First-principles data

HgS (mercury sulfide) (space group P6_3mc, no. 186), +2.25% biaxial strain in the (0001) plane by r2SCAN meta-GGA -> volume per atom 26.9 Å³/atom; vs experimental value: unstrained HgS (F-43m): volume 25.05 Å³/atom (diffraction)
ordered Ba0.5Sr0.5ZrO3 (space group Amm2, no. 38), +3% shear strain between [010] and [001] by rigid-ion Morse (force field) (remark: doubtful) -> energy relative to the unstrained structure 6.335 meV per atom, shear stress 4.651 GPa